Compound; Symmetry; System; Theory; Remark; Theoretical energy gap [eV]; experiment
Nb2 Ta1 W8; C2/m; (100)-oriented surface, 7.8 Å thick layer; HSEsol; -; 0.00; -
BaSrCaAg3O6; Cm; -; HSE06; -; 0.00; -
Ag2 La1 Zn1; R-3m; (11-20)-oriented surface, 9.1 Å thick layer; r2SCAN+SOC; -; 0.00; -
BaPdAg2; R-3m; -; HSE06; -; 0.00; -
F1 Ge1 Sr1; C2/m; -; HSE06; -; 1.09; -
Heusler ScPd2In; -; (110)-oriented surface, 9.2 Å thick layer; r2SCAN; -; 0.00; -
TiPt2; Immm; -; HSE06; -; 0.00; -
Ag1 Ca1 La1 Se3; P2_1/m; (001)-oriented surface, 17.9 Å thick layer; PBEsol; -; 0.87; -
As2 Se1 Te2; R-3m; 2D sheet, 1 monolayer; HSE03; -; 1.12; "bulk As2 Se1 Te2 (amorphous): optical gap = 0.83 eV (298 K, glass; edge at 15% transmission, 0.178 cm thick (absorption about 8 cm-1), optical transmission)"
Ga1 Sb1; R-3m; (10-11)-oriented surface, 11.1 Å thick layer; LDA; -; 0.00; bulk Ga1 Sb1 (zincblende, F-43m): band gap = 0.81 eV (4 K)
Bi1 La1 Te2 Y2; C2/m; -; HISS; -; 0.00; -
Cu1 Hf1 Pt2; Pmmn; (001)-oriented surface, 9.6 Å thick layer; BEEF-vdW; -; 0.00; -
Al8 As1 P3 Sb4; C2; -; evGW@r2SCAN; -; 1.84; -
Mn2 Si1 V1; F-43m; -; PBEsol; doubtful; 0.00; -
Cu1 Sn1 Zr1; P-6m2; -; HISS; -; 0.00; -
Ge2 Pd1 Pt5 Si1; Amm2; -; r2SCAN; -; 0.00; -
RuRh2Pt; I-4m2; (100) surface, 3.8 Å film; TM; -; 0.00; -
Ag1 B1 O2; C2/c; (001)-oriented surface, 9.5 Å thick layer; HSE12; -; 4.03; -
Li2ZnSi; P63/mmc; -; rVV10; -; 0.00; -
Ga2 La1 Pd2 Sc1; P-3m1; (10-10)-oriented surface, 15.4 Å thick layer; r2SCAN; -; 0.00; -
Lu1 O3 Sc1; P6_3/mmc; -; vdW-DF-cx; -; 3.00; -
PbFCl-type NdSeF; -; (100)-oriented surface, 4.0 Å thick layer; TM; -; 1.41; -
Rh3 Ti1; Pm-3m; (111)-oriented surface, 6.6 Å thick layer; r2SCAN; -; 0.00; bulk Rh3 Ti1 (Pm-3m): band gap = 0 eV (a metal, no gap)
F6 Hf1 Mn1; R-3; (10-10)-oriented surface, 6.7 Å thick layer; HSE06; -; 5.80; -